Computed values

KTaO₃ (potassium tantalate) (Pm3̄m, no. 221); revPBE; elastic stiffness c33: 391 GPa; elastic stiffness c44: 97.7 GPa; elastic stiffness c66: 97.7 GPa; vs lab value: C44 = 109 GPa (cubic, single crystal, 298 K)
rhombohedral perovskite lanthanum aluminate; rev-vdW-DF2; elastic stiffness c33: 382 GPa; elastic stiffness c44: 114 GPa; elastic stiffness c66: 94.7 GPa; vs lab value: C33 = 411 GPa (Brillouin scattering and ultrasound), C44 = 121 GPa (Brillouin scattering and ultrasound), C66 = 93 GPa (Brillouin scattering and ultrasound)
beta-magnesium silicide; r2SCAN+D3; elastic stiffness c33: 132 GPa; elastic stiffness c44: 52.7 GPa; elastic stiffness c66: 52.7 GPa; vs lab value: C44 = 46 GPa
CsCl-type ZnTm; PBEsol; elastic stiffness c33: 103 GPa; elastic stiffness c44: 51.1 GPa; elastic stiffness c66: 51.1 GPa; vs lab value: C44 = 52.2 GPa (300 K)
lanthanum zirconate pyrochlore; HSE06; elastic stiffness c33: 288 GPa; elastic stiffness c44: 95.1 GPa; elastic stiffness c66: 95.1 GPa
rocksalt potassium iodide; vdW-DF3-opt2; elastic stiffness c33: 35.4 GPa; elastic stiffness c44: 3.6 GPa; elastic stiffness c66: 3.6 GPa; vs lab value: C44 = 3.73 GPa (NaCl type, single crystal, 298 K, adiabatic)
Rb2CuCl4 (Cmce); vdW-DF-cx; elastic stiffness c33: 27.2 GPa; elastic stiffness c44: 14.2 GPa; elastic stiffness c66: 4.4 GPa
pyrite-type PtSb2 (Pa-3); optB86b-vdW; elastic stiffness c33: 220 GPa; elastic stiffness c44: 45.9 GPa; elastic stiffness c66: 45.9 GPa; vs lab value: C44 = 59 GPa (pyrite, single crystal, 298 K, ultrasonic pulse-echo)
C (carbon) (Fd3̄m, no. 227); rVV10; elastic stiffness c33: 1046 GPa; elastic stiffness c44: 551 GPa; elastic stiffness c66: 551 GPa; vs lab value: C44 = 576 GPa (diamond, single crystal, 298 K, adiabatic)
BaMnF₄ (barium manganese fluoride) (Cmc2₁, no. 36); optB86b-vdW; elastic stiffness c33: 61.7 GPa; elastic stiffness c44: 18.2 GPa; elastic stiffness c66: 22.7 GPa
Mo (Im-3m); SCAN; elastic stiffness c33: 504 GPa; elastic stiffness c44: 107 GPa; elastic stiffness c66: 107 GPa; vs lab value: C44 = 109 GPa (bcc, single crystal, 300 K)
cubic perovskite thallium manganese chloride (Pm3̄m, no. 221); MS2; elastic stiffness c33: 69.0 GPa; elastic stiffness c44: 17.3 GPa; elastic stiffness c66: 17.3 GPa